Simulation summary

With HSE06, we obtain for hexagonal NbRbO2 [P63/mmc] an average volume per atom of 13.4 Å^3/atom.

With r2SCAN, we obtain for tetragonal PbCl2 [P4/nmm] a calculated lowest direct bandgap of 4.02 eV. Experiment gives PbCl2 (Pnma) a band gap of 4.86 eV (probably a direct gap, at an unstated temperature, from optical spectra, on microcrystals embedded in NaCl).